PET-MAD-S 1.6 (machine-learned potential) run on Hf2IrSi2 in Immm, orthorhombic finished: volume = 16.2 Å^3/atom
LDA run on CaSnN2 in I-42d, tetragonal, C at the N position, 1 of 16 replaced (remark: doubtful) finished: calculated max. energy gap near EF = 1.225 eV [experiment: undoped CaSnN2 (R-3m): band gap = 2.3 eV (UV-vis diffuse reflectance)]